{"compound": "PbGe3Se4", "space_group": "Cm", "system": "biaxial ε_∥ = +1%, (010) plane", "method": "GGA-PBEsol", "lattice constant a [Å]": 11.62, "lattice constant b [Å]": 8.020, "lattice constant c [Å]": 4.116, "density [g/cm³]": 6.416, "mean distance to the nearest neighbour [Å]": 2.693, "shortest distance from Se to its first shell of neighbours [Å]": 2.632}
{"compound": "Ni5NaF12", "space_group": "Cmmm", "method": "PBE+U", "lattice constant a [Å]": 6.622, "lattice constant b [Å]": 6.777, "lattice constant c [Å]": 9.393}
{"compound": "InSc2N3", "space_group": "P-3m1", "system": "biaxial ε_∥ = -2.4%, (0001) plane", "method": "GGA-PBE", "lattice constant a [Å]": 3.169, "lattice constant c [Å]": 7.942, "density [g/cm³]": 5.933, "mean distance to the nearest neighbour [Å]": 2.240, "shortest distance from N to its first shell of neighbours [Å]": 2.221, "longest distance from N to its first shell of neighbours [Å]": 2.304}
{"compound": "ordered HfS1.25Se0.25Te0.5", "space_group": "P3m1", "system": "under 2 GPa", "method": "r2SCAN+D3(BJ)", "lattice constant a [Å]": 3.583, "lattice constant c [Å]": 24.98, "density [g/cm³]": 7.228, "mean distance to the nearest neighbour [Å]": 2.605, "mean distance from the Hf site to its 6 nearest neighbours [Å]": 2.642}
{"compound": "Mn3S2Se", "space_group": "I-4m2", "system": "biaxial ε_∥ = -3.6%, (001) plane", "method": "GGA-PBE", "remark": "not the ground state", "lattice constant a [Å]": 3.911, "lattice constant c [Å]": 18.02, "density [g/cm³]": 3.709, "mean distance to the nearest neighbour [Å]": 2.447, "shortest distance from Se to its first shell of neighbours [Å]": 2.540, "longest distance from Se to its first shell of neighbours [Å]": 2.540}
{"compound": "AgNi2Pt6Fe3", "space_group": "C2/m", "system": "biaxial ε_∥ = +2.4%, (010) plane", "method": "GGA-PBE", "lattice constant a [Å]": 9.552, "lattice constant b [Å]": 5.443, "lattice constant c [Å]": 6.818, "density [g/cm³]": 14.66, "mean distance to the nearest neighbour [Å]": 2.683, "shortest distance from Ni to its first shell of neighbours [Å]": 2.698}
{"compound": "tsumoite (BiTe)", "system": "biaxial ε_∥ = -2%, (0001) plane", "experiment": "unstrained BiTe (P-3m1): a = 6.47 Å (298 K); unstrained BiTe (tsumoite, P-3m1): density 8.23 g/cm³", "method": "PBE+D3(BJ)", "lattice constant a [Å]": 4.330, "lattice constant c [Å]": 24.31, "density [g/cm³]": 8.496, "mean distance to the nearest neighbour [Å]": 3.081, "shortest distance from Te to its first shell of neighbours [Å]": 3.054, "longest distance from Te to its first shell of neighbours [Å]": 3.488}
{"compound": "Cu2Pt", "space_group": "Immm", "method": "GGA-PBE", "lattice constant a [Å]": 2.728, "lattice constant b [Å]": 3.661, "lattice constant c [Å]": 7.970, "mean distance from the Cu site to its 12 nearest neighbours [Å]": 2.657}
{"compound": "ordered In0.5Ga0.5As", "space_group": "Pmn21", "method": "r²SCAN", "lattice constant a [Å]": 4.154, "lattice constant b [Å]": 8.347, "lattice constant c [Å]": 5.881, "density [g/cm³]": 5.447, "mean distance to the nearest neighbour [Å]": 2.495}
{"compound": "PtIr3Cu6", "space_group": "P-6m2", "system": "under 6 GPa", "method": "GGA-PBEsol", "lattice constant a [Å]": 2.631, "lattice constant c [Å]": 21.03, "density [g/cm³]": 15.19, "mean distance to the nearest neighbour [Å]": 2.541, "shortest distance from Cu to its first shell of neighbours [Å]": 2.490, "longest distance from Cu to its first shell of neighbours [Å]": 2.631}
{"compound": "ordered Mg0.75Zn0.25O", "space_group": "Pm-3m", "system": "-1.5% [111] uniaxial strain", "method": "GGA-PBE", "lattice constant a [Å]": 4.260, "density [g/cm³]": 4.347, "mean distance to the nearest neighbour [Å]": 2.130, "shortest distance from Mg to its first shell of neighbours [Å]": 2.130, "longest distance from Mg to its first shell of neighbours [Å]": 2.130, "mean transverse strain [%]": 0.289}
{"compound": "NiKRb2F6", "space_group": "P-1", "method": "PBE+U", "lattice constant a [Å]": 6.260, "lattice constant b [Å]": 6.280, "lattice constant c [Å]": 6.285}
{"compound": "NiCoTe2", "space_group": "P-3m1", "system": "-2% [0001] uniaxial strain", "method": "GGA-PBE", "lattice constant a [Å]": 3.996, "lattice constant c [Å]": 5.183, "density [g/cm³]": 8.637, "mean distance to the nearest neighbour [Å]": 2.605, "mean transverse strain [%]": 0.599}
{"compound": "Sc7AlN8", "space_group": "Cmmm", "method": "DFT-LDA", "lattice constant a [Å]": 6.208, "lattice constant b [Å]": 17.59, "lattice constant c [Å]": 3.109, "density [g/cm³]": 4.440, "mean distance to the nearest neighbour [Å]": 2.168}
{"compound": "Cu3Au-type SnPt3", "experiment": "a = 3.998 Å (Cu3Au type (L1_2), from Sn-rich two-phase alloys, X-ray diffraction)", "method": "GGA-PBE", "lattice constant a [Å]": 4.060, "density [g/cm³]": 17.47, "mean distance to the nearest neighbour [Å]": 2.871}
{"compound": "EuB2ZrO6", "space_group": "R-3c", "method": "PBE+U", "lattice constant a [Å]": 5.074, "lattice constant c [Å]": 33.99}
{"compound": "Ni4YYb3Sb4", "space_group": "P-43m", "system": "under 12 GPa", "method": "GGA-PBEsol", "lattice constant a [Å]": 6.053, "density [g/cm³]": 9.957, "mean distance to the nearest neighbour [Å]": 2.619, "mean distance from the Yb site to its 4 nearest neighbours [Å]": 2.623}
{"compound": "ordered W0.5Mo0.5O2", "space_group": "P-6m2", "system": "biaxial ε_∥ = +2%, (0001) plane", "method": "PBE+D3(BJ)", "lattice constant a [Å]": 2.873, "lattice constant c [Å]": 9.937, "density [g/cm³]": 8.037, "mean distance to the nearest neighbour [Å]": 2.056, "shortest distance from Mo to its first shell of neighbours [Å]": 2.052, "longest distance from Mo to its first shell of neighbours [Å]": 2.052}
{"compound": "TiZrHfTe6", "space_group": "P3m1", "method": "PBE+D3(BJ)", "lattice constant a [Å]": 3.816, "lattice constant c [Å]": 19.45, "density [g/cm³]": 7.333, "mean distance to the nearest neighbour [Å]": 2.836, "shortest distance from Hf to its first shell of neighbours [Å]": 2.860, "longest distance from Hf to its first shell of neighbours [Å]": 2.860}
{"compound": "Ta2WMoSe8", "space_group": "P3m1", "method": "PBE+D3(BJ)", "lattice constant a [Å]": 3.351, "lattice constant c [Å]": 25.35, "density [g/cm³]": 8.578, "mean distance to the nearest neighbour [Å]": 2.562}
{"compound": "ordered Hg0.5Mg0.5Se", "space_group": "P3m1", "method": "GGA-PBEsol", "lattice constant a [Å]": 4.291, "lattice constant c [Å]": 6.919, "density [g/cm³]": 5.762, "mean distance to the nearest neighbour [Å]": 2.601}
{"compound": "BiLi5O", "space_group": "F-43m", "system": "under 4 GPa", "method": "GGA-PBEsol", "lattice constant a [Å]": 7.481, "density [g/cm³]": 4.119, "mean distance to the nearest neighbour [Å]": 2.073, "shortest distance from Li to its first shell of neighbours [Å]": 1.661, "longest distance from Li to its first shell of neighbours [Å]": 3.240, "change in volume [%]": -12.24}
{"compound": "ordered NbS0.25Se1.75", "space_group": "P3m1", "method": "PBE+D3(BJ)", "lattice constant a [Å]": 3.407, "lattice constant c [Å]": 24.42, "density [g/cm³]": 6.469, "mean distance to the nearest neighbour [Å]": 2.571}
{"compound": "fcc Al", "experiment": "a = 4.04 Å (fcc, 298 K), density 2.7 g/cm³ (cubic, 293 K)", "method": "GGA-PBEsol", "lattice constant a [Å]": 4.015, "density [g/cm³]": 2.770, "mean distance to the nearest neighbour [Å]": 2.839, "shortest distance from Al to its first shell of neighbours [Å]": 2.839, "longest distance from Al to its first shell of neighbours [Å]": 2.839}
{"compound": "MgGeO3", "space_group": "C2/m", "system": "biaxial ε_∥ = -3%, (001) plane", "experiment": "unstrained MgGeO3 (ilmenite, R-3): density 4.97 g/cm³", "method": "GGA-PBEsol", "lattice constant a [Å]": 10.71, "lattice constant b [Å]": 2.860, "lattice constant c [Å]": 6.575, "density [g/cm³]": 4.913, "mean distance to the nearest neighbour [Å]": 1.851, "shortest distance from Ge to its first shell of neighbours [Å]": 1.724}
{"compound": "GaCuBr4", "space_group": "C2/m", "method": "PBE+D3(BJ)", "lattice constant a [Å]": 12.47, "lattice constant b [Å]": 3.758, "lattice constant c [Å]": 6.477, "density [g/cm³]": 5.053, "mean distance to the nearest neighbour [Å]": 2.561, "β of the conventional cell [°]": 101.3}
{"compound": "C49 ZrSi2", "experiment": "a = 3.706, b = 14.735, c = 3.672 Å (diffraction, on the paper's own axes), density 4.9 g/cm³ (300 K)", "method": "GGA-PBEsol", "lattice constant a [Å]": 3.673, "lattice constant b [Å]": 14.57, "lattice constant c [Å]": 3.659, "density [g/cm³]": 5.001, "mean distance to the nearest neighbour [Å]": 2.566, "shortest distance from Si to its first shell of neighbours [Å]": 2.411}
{"compound": "ordered In0.8Ga0.2P0.4As0.6", "space_group": "R3m", "system": "biaxial ε_∥ = +1%, (11-20) plane", "method": "GGA-PBEsol", "lattice constant a [Å]": 4.207, "lattice constant c [Å]": 51.88, "density [g/cm³]": 5.153, "mean distance to the nearest neighbour [Å]": 2.552, "shortest distance from P to its first shell of neighbours [Å]": 2.501, "longest distance from P to its first shell of neighbours [Å]": 2.572}
{"compound": "SnGa2Cd3O8", "space_group": "Cm", "system": "biaxial ε_∥ = +1.2%, (001) plane", "method": "DFT-LDA", "lattice constant a [Å]": 18.21, "lattice constant b [Å]": 3.356, "lattice constant c [Å]": 5.809, "density [g/cm³]": 6.827, "mean distance to the nearest neighbour [Å]": 2.015, "shortest distance from Cd to its first shell of neighbours [Å]": 2.133}
{"compound": "ordered Ge2.5Si0.5N4", "space_group": "I-4", "method": "GGA-PBE", "lattice constant a [Å]": 6.830, "lattice constant c [Å]": 6.768, "density [g/cm³]": 5.294, "mean distance to the nearest neighbour [Å]": 1.819, "shortest distance from Si to its first shell of neighbours [Å]": 1.765, "longest distance from Si to its first shell of neighbours [Å]": 1.765}
{"compound": "Li2FeO3", "space_group": "Cmc21", "method": "GGA-PBEsol", "lattice constant a [Å]": 8.997, "lattice constant b [Å]": 5.599, "lattice constant c [Å]": 5.027, "density [g/cm³]": 3.088, "mean distance to the nearest neighbour [Å]": 1.810}
{"compound": "SnTaS3Se", "space_group": "P3m1", "method": "PBE+D3(BJ)", "lattice constant a [Å]": 3.541, "lattice constant c [Å]": 11.88, "density [g/cm³]": 6.112, "mean distance to the nearest neighbour [Å]": 2.546}